* TaMo3S8 (space group Imm2): rev-vdW-DF2 density of states within about 0.4 eV of the Fermi energy 0.280 states/eV per atom
* ordered MoSe₀.₅S₁.₅, ultrathin sheet, uniaxial strain of +2.4% parallel to the shortest primitive vector: LDA (remark: doubtful) hole effective mass (harmonic mean over directions) 3.680 m_0
* MgCu₃ (space group No. 65): PBE (remark: without LO-TO splitting) highest optical phonon frequency at Γ 303 cm^-1
* ordered CGe₀.₅Si₂.₅ (space group No. 8): PBE C-site bond length averaged over the 4 nearest neighbours 1.933 angstrom
* zinc-blende Si₀.₅Ge₀.₅ (space group No. 216): PBE atomic volume 21.9 Å³/atom
* B-diniobium pentoxide, +1.6% axial strain along [010] at fixed cross-section: PBEsol total energy per atom referenced to zero strain 1.813 meV atom⁻¹, applied uniaxial stress (σ > 0 for tension) 3.042 GPa
* HfTa3O8 (space group R-3): PBE atomic volume 10.9 Å³/atom
* K4CdP2 (space group R-3m): PBEsol atomic volume 35.1 Å³/atom
* ZrTa2Nb2N5 (space group R3m): PBEsol calculated electronic band gap 0.00 eV
* Zn3GeO4 (space group Cm), on the lattice of Sn3GeO4: rev-vdW-DF2 ⟨dNN⟩ 1.966 angstrom, Zn-site bond length averaged over the 4 nearest neighbours 2.128 angstrom
* Ru3Co5Si8 (space group Cm): PBE total magnetic moment per atom 0.05 Bohr magnetons per atom
* cubic lead hafnium oxide (space group No. 221), optimization started from an orthorhombic Pmmm cell: PBEsol atomic volume 13.9 Å³/atom; vs experiment: PbHfO3 (Pbam): volume 14.10 Å³/atom (100 K, diffraction)
* hafnium germanate (HfGeO₄) (space group No. 115): r2SCANh calculated electronic band gap 2.39 eV
* La₂FeScO₆ (space group No. 123), pressure: 10 GPa: MACE-MPA-0 (machine-learned potential) atomic volume 12.2 Å³/atom
* Ca₂MnVO₆ (space group No. 123): PBE calculated electronic band gap 0.00 eV
* alpha-quartz silicon(IV) oxide: non-SCC DFTB (tight binding) total energy with respect to the I4̄2d structure -1.14 meV atom⁻¹
* ordered Ge₀.₂₅Si₀.₇₅O₂ (space group No. 71): GW (G0W0 from PBE) calculated electronic band gap 6.56 eV
* Fe6SnGe2Si3 (space group P3m1): PBE formation enthalpy -0.20 eV atom⁻¹
* W2MoS3Se3, sheet: PBE0@PBE (remark: doubtful) IP 5.91 eV
* MoN (space group P63/mmc): r2SCAN atomic volume 10.0 Å³/atom; vs experiment: MoN (P63mc): volume 10.01 Å³/atom (diffraction)
* Cd₃O₂Se (space group No. 164): r2SCAN ρ_calc 7.682 g cm⁻³, ⟨dNN⟩ 2.479 angstrom, unit-cell edge length a 3.567 angstrom, cell length c 8.791 angstrom, Cd-site bond length averaged over the 6 nearest neighbours 2.537 angstrom
* Ca₄Li₂PbBi (space group No. 166): r2SCAN+rVV10 (remark: doubtful) density of states within about 0.2 eV of the Fermi energy 0.415 states/eV per atom
* TaNbMo2C2 (space group P3m1), P3m1 order with 30% unlike pairs: AM05 (remark: doubtful: it includes the strain energy of another functional's geometry) formation enthalpy -0.40 eV atom⁻¹
* KNaZn2F6 (space group Fm-3m), +3% uniaxial strain along [001], other dimensions held: PBE conduction-band effective mass 0.45 m_0